Calculated properties

Task: estimate the r2SCAN result for BaTbCuSeS2 [Cmcm].
Answer: formation energy -1.9 eV/atom

Task: estimate the r2SCAN result for chantalite (CaAl2SiO4(OH)4).
Answer: electronic permittivity by r2SCAN 2.75

Task: estimate the HSE06+D3 result for BaS2 [P63/mmc].
Answer: theoretical band gap 3.1 eV
When BaS2 (C2/c) is measured, the band gap is 2.72 eV (nanostructure, diffuse reflectance).

Task: estimate the a search for hops corrected in HSE06 (with a learned potential, which alone relaxed some or all structures) result for double perovskite Ba2MgMoO6 (ion: O, by: vacancy, directions: 1).
Answer: migration barrier for O by vacancies along the easiest path, by HSE06 1.30 eV

Q: What does HSE06+D3 give for HgZn(SH)SCl [P21/m]?
A: The theoretical band gap is 2.6 eV.

Task: estimate the r2SCAN result for HfTi2O6 [C2/m].
Answer: density 5.08 g/cm³, energy above competing phases 55 meV/atom and cohesive energy 7.07 eV/atom

Task: estimate the r2SCAN result for a Cr3B4(141) slab [Immm].
Answer: surface energy 2.8 J/m2

Q: What does r2SCAN give for LiSr2TeF3 [P4/nmm]?
A: The formation energy is -3.3 eV/atom.

Q: What does r²SCAN+U give for NaNiVO4 [R-3]?
A: The density is 3.46 g/cm³ and the energy above competing phases is 1 meV/atom.

Task: estimate the r2SCAN result for FeAl [P4/mmm].
Answer: net magnetic moment 0.0 μB/atom

Task: estimate the r2SCAN result for PtAu7 [Fm-3m].
Answer: bulk modulus 168 GPa

Task: estimate the G₀W₀@r²SCAN result for Cs3Li2GeAsP2 [P-1].
Answer: theoretical band gap by G0W0 2.15 eV